{"compound": "D023 zirconium trialuminide", "method": "DFT-r2SCAN", "ΔH_f [eV atom⁻¹]": -0.53, "lab value": "formation enthalpy = -206 kJ/mol (at 298 K, by solution calorimetry)"}
{"compound": "InCdNa2", "space_group": "No. 51", "method": "DFT-r2SCAN", "magnetization M [μB/atom]": 0.00}